{"formula": "WPt4Ir3", "sg": "I4/mmm", "xc": "HSE", "electronic density of states near the Fermi level (within about 0.2 eV) [states/eV per atom]": 0.685}
{"formula": "Ca3SiN3", "sg": "R-3", "case": "on the lattice of Sr3SiN3", "xc": "PBEsol+D3(BJ)", "electron effective mass m* [m0]": 0.68}
{"formula": "BiAs7S12", "sg": "Pm, monoclinic", "case": "(010)-plane biaxial strain: -1.6%", "xc": "rVV10", "cell volume per atom [Å3/atom]": 22.6}
{"formula": "CCl3F3Si", "sg": "C2/m, monoclinic", "case": "at a pressure of 3 GPa", "experiment": "CCl3F3Si (C2/m): a = 11.644, b = 9.383, c = 6.227 Å (single crystal, single-crystal X-ray diffraction, on the paper's own axes)", "xc": "HSE06+D3", "a [Å]": 11.21, "unit cell dimension b [Å]": 8.753, "cell length c [Å]": 5.782, "volumetric mass density [g/cm³]": 2.385, "average distance from each atom to its closest neighbor [Å]": 1.660, "shortest F nearest-neighbour distance [Å]": 1.344}
{"formula": "BaSn2", "sg": "Pnma, orthorhombic", "xc": "HSE", "calculated electronic band gap [eV]": 0.36}
{"formula": "CaAgTeF", "sg": "P4/nmm", "xc": "HSE", "electron effective mass m* [m0]": 0.24}
{"formula": "AgTeS2", "sg": "Pmn21", "case": "+2% biaxial strain in the (010) plane", "xc": "DFT-LDA", "calculated electronic band gap [eV]": 0.00}
{"formula": "La2ZrN2Se2", "sg": "I4/mmm, tetragonal", "xc": "BLYP", "calculated minimum direct band gap [eV]": 0.698}
{"formula": "In8N7Sb", "sg": "P-4m2, tetragonal", "xc": "GGA-PBEsol", "compression modulus [GPa]": 111}
{"formula": "C8H18N2Te4", "sg": "C2/m", "xc": "HSE06+D3(BJ)", "calculated electronic band gap [eV]": 1.48}
{"formula": "Ti2RuNi2Al5", "sg": "P4/mmm", "xc": "r2SCAN+rVV10", "cell volume per atom [Å3/atom]": 13.8}
{"formula": "MgZn6S6Se", "sg": "R3m, rhombohedral", "case": "at a pressure of 1 GPa", "xc": "r²SCAN", "cell volume per atom [Å3/atom]": 20.1}
{"formula": "BaCdSbF", "sg": "P4/nmm, tetragonal", "xc": "HSE06@PBE", "calculated electronic band gap [eV]": 0.84}
{"formula": "Ba2ZnHgO4", "sg": "P2/m, monoclinic", "xc": "DFT-LDA", "electron effective mass m* [m0]": 0.61}
{"formula": "NbSe2", "sg": "P63/mmc, hexagonal", "case": "(0001)-plane biaxial strain: -2%", "experiment": "unstrained NbSe2 (P-6m2): volume 22.24 Å³/atom (diffraction)", "xc": "rev-vdW-DF2", "cell volume per atom [Å3/atom]": 20.9}
{"formula": "TaW6Co", "sg": "P4/mmm, tetragonal", "xc": "HSE", "lowest optical phonon frequency at Γ (imaginary shown as negative) [1/cm]": 121.1}
{"formula": "FeWO4", "sg": "P-1", "xc": "GGA-PBEsol", "remark": "doubtful: it relaxed to a cell whose proportions differ from the given one's by over 8%", "magnetic moment [μ_B/atom]": 0.67}
{"formula": "NbMnPd6", "sg": "P4/mmm", "xc": "OFR2", "ΔEf [eV per atom]": -0.40}
{"formula": "NbS2", "sg": "Pa-3, cubic", "xc": "LDA (VWN)", "electronic density of states near the Fermi level (within about 0.4 eV) [states/eV per atom]": 0.982}
{"formula": "TeAsI", "sg": "P21/m, monoclinic", "case": "(100)-plane biaxial strain: +1.2%", "xc": "PET-OMat-S+D3(BJ) (machine-learned potential)", "ΔE vs. the undeformed cell [meV atom⁻¹]": 1.523, "average in-plane stress (tensile positive) [GPa]": 0.632}
{"formula": "Li2CdSiTe4", "sg": "P1, triclinic", "xc": "GGA-PBEsol", "ΔEf [eV per atom]": -0.42}
{"formula": "Nb3CrAl2B2", "sg": "P3m1, trigonal", "xc": "PET-OMat-S (machine-learned potential)", "VRH shear modulus G [GPa]": 94.13, "isotropic Young's modulus in the Voigt–Reuss–Hill (VRH) scheme [GPa]": 232.3, "elastic tensor component C11 [GPa]": 246.3, "elastic tensor component C12 [GPa]": 85.02, "elastic tensor component C13 [GPa]": 101.0, "elastic tensor component C33 [GPa]": 245.2}
{"formula": "H5AsCl2", "sg": "Imm2, orthorhombic", "xc": "PBEsol+D3", "remark": "without LO-TO splitting", "ω_max(Γ) [1/cm]": 2079}
{"formula": "CuHgF5", "sg": "C2/m, monoclinic", "xc": "GGA-PBEsol", "cell volume per atom [Å3/atom]": 13.7}
{"formula": "AuSbTe2", "sg": "Cmmm, orthorhombic", "xc": "WC", "electronic density of states near the Fermi level (within about 0.2 eV) [states/eV per atom]": 0.469, "VRH shear modulus G [GPa]": 24.52, "isotropic Young's modulus in the Voigt–Reuss–Hill (VRH) scheme [GPa]": 66.58, "polycrystalline Poisson's ratio ν (Hill average)": 0.357, "vL (polycrystal) [km s⁻¹]": 3.503, "S-wave velocity of the polycrystalline material [km s⁻¹]": 1.650}
{"formula": "Zr2Nb2Cr6CoNi", "sg": "P2/m, monoclinic", "xc": "HSE", "calculated electronic band gap [eV]": 0.00}
{"formula": "LaI3", "case": "sheet", "xc": "HSE", "electron effective mass m* [m0]": 1.00}
{"formula": "BaNa4Y4", "sg": "I4/mmm, tetragonal", "xc": "GGA-PBEsol", "electronic density of states near the Fermi level (within about 0.2 eV) [states/eV per atom]": 1.167}
{"formula": "ordered ZnS0.25Te0.75", "sg": "R3m, rhombohedral", "xc": "GGA-PBEsol", "compression modulus [GPa]": 54}
{"formula": "Cs2MnF5", "sg": "P4/mmm, tetragonal", "xc": "r2SCANh", "remark": "not the ground state", "magnetic moment [μ_B/atom]": 0.50}
{"formula": "C18H18Br2N2O2", "sg": "P-1, triclinic", "case": "at a pressure of 1 GPa", "xc": "rVV10", "remark": "without LO-TO splitting", "ω_max(Γ) [1/cm]": 3293}
{"formula": "stannite Cu2CdSnSe4", "sg": "I-42m, tetragonal", "case": "-3% uniaxial strain parallel to [100]", "experiment": "unstrained Cu2CdSnSe4 (I-42m): band gap 0.98 eV", "xc": "GGA-PBEsol", "calculated electronic band gap [eV]": 0.00}